Task: estimate the DFT-PBEsol result for WCo2Ni in P4/mmm.
Answer: calculated energy band gap 0.00 eV

Q: What does AM05 give for the (10-10) MgCd2Zn3S6 surface in P31m (11.7 Å film)?
A: The calculated energy band gap is 2.47 eV.

In the lab, bulk HfN (Fm-3m) shows a band gap of 0 eV (a metal, no gap).
Task: estimate the DFT-PBEsol result for the (10-10) surface of HfN in P63/mmc (13.5 Å film).
Answer: calculated energy band gap 0.00 eV

Q: What does hybrid DFT (HSE06) give for Sc5ZrIn4 in P4/mmm?
A: The calculated energy band gap is 0.00 eV.

Task: estimate the TASK result for the (110) MgLa2Al surface in P4/mmm (10.7 Å film).
Answer: calculated energy band gap 0.00 eV

Task: estimate the hybrid DFT (HSE06) result for Ta4Ir5Zn in P4/mmm.
Answer: calculated energy band gap 0.00 eV

Q: What does DFT (LDA) give for a (100) slab of NaIO3 (sodium iodate) in Pnma (12.8 Å film)?
A: The calculated energy band gap is 3.36 eV.

Task: estimate the HSEsol result for the (110) surface of Rh3Ni in Pmmm (4.3 Å film).
Answer: calculated energy band gap 0.00 eV